DFT results

crystal	symmetry	case	observed	method	remark	result
Ta2O5	Cmmm	+2% biaxial strain parallel to (100)	unstrained Ta2O5 (phase not stated): density = 8.24 g/cm³	PBEsol	-	a 3.793 Å; b-axis lattice constant 13.28 Å; c-axis lattice parameter 3.943 Å; crystal density 7.390 g/cm3; mean nearest-neighbour distance 1.950 Å; smallest first-neighbour distance of tantalum 1.916 Å
Ge2Si5C5	Cm	-	-	rVV10	-	ΔE_f 0.55 eV/atom
C	R-3	at 2.5 GPa	C (diamond, Fd-3m) at ambient pressure: smallest direct gap = 7.02 eV (single crystal, 295 K, type IIb, optical)	optB88-vdW	-	calculated lowest direct band-gap energy E_dir 5.024 eV
CsPt2Se3	R-3m	-1% biaxial strain parallel to (10-10)	-	LDA	-	c-axis lattice parameter 20.28 Å; crystal density 7.910 g/cm3; mean nearest-neighbour distance 2.607 Å; smallest first-neighbour distance of selenium 2.429 Å; maximum first-shell Se–neighbour separation r_max 2.512 Å; (10-10) out-of-plane strain 0.641 %
GaInAsSb	C2/m	-	-	PBEsol	-	density of states within about 0.2 eV of the Fermi energy 0.370 states/eV per atom; average band velocity magnitude at E_F 10.46 10⁵ m/s
SnWO5	Amm2	-	-	vdW-DF	-	ΔE_f -1.84 eV/atom
C54-TiSi2	-	-	volume = 14.14 Å³/atom (diffraction)	SevenNet-l3i5 (machine-learned potential)	-	cell volume per atom 14.2 Å^3/atom
IrSi2	Fm-3m	-	-	PET-OMAD-S (machine-learned potential)	-	cell volume per atom 15.2 Å^3/atom
MnFeC2O6	R-3	+3% biaxial strain parallel to (0001)	-	PBE	-	a 4.905 Å; c-axis lattice parameter 15.14 Å; crystal density 3.645 g/cm3; mean nearest-neighbour distance 1.485 Å; smallest first-neighbour distance of oxygen 1.302 Å; maximum first-shell O–neighbour separation r_max 1.302 Å
AuCu2I3	P3m1	-	-	PBE	doubtful: it includes the strain energy of another functional's geometry	ΔE_f -0.14 eV/atom
KRbCo2O3	R-3m	constrained to the KRbSn2O3 lattice	-	PBEsol	-	density of states within about 0.2 eV of the Fermi energy 0.537 states/eV per atom; spin polarization near the Fermi level -22.67 %; maximum local spin moment 1.265 μB
HfZr2TiO8	I-4	-	-	PBEsol	-	cell volume per atom 10.9 Å^3/atom
LaBi5Al2O12	Cm	-	-	r²SCAN	-	average distance from the Bi site to its 7 nearest neighbors 2.502 Å
InBiFe2O6	R3	-	-	CHGNet 0.3.0 (machine-learned potential)	-	bulk modulus B_0 96 GPa
InGa2Al2P5	Cm	on the lattice of InGa2Al2As5	-	LDA	-	CBM effective mass 0.09 mₑ
SnGeSe2	R-3m	uniaxial [11-20] strain of +3.6%	-	PBEsol	-	strain energy 6.757 meV atom⁻¹; uniaxial stress (tension positive) 2.511 GPa